Formula & Space group & System & Functional & Atomic volume [Å^3/atom] & experiment \\
\hline
zinc-blende aluminium arsenide & F-43m & - & r2SCAN & 22.9 & volume = 22.67 Å³/atom (diffraction) \\
rhombohedral VTiNi2O6 & R3 & - & PBE+U & 10.3 & - \\
cubic ZnTiO3 (zinc metatitanate) & Pm-3m & at 3 GPa & PBE & 11.2 & - \\
tetragonal ZrAl2SrO6 & I-42m & at 5 GPa & PET-OMat-S (machine-learned potential) & 10.2 & - \\
Ba2LaSbO6 & R-3 & - & MACE-MPA-0+D3(BJ) (machine-learned potential) & 16.3 & - \\
MgCdZn8Se10 & P3m1 & - & r2SCAN & 23.7 & - \\
rhombohedral ordered Hf0.5Zr0.5O2 & R-3m & - & r2SCAN & 10.8 & - \\
defect chalcopyrite Al2CdTe4 & - & - & PBE & 33.6 & - \\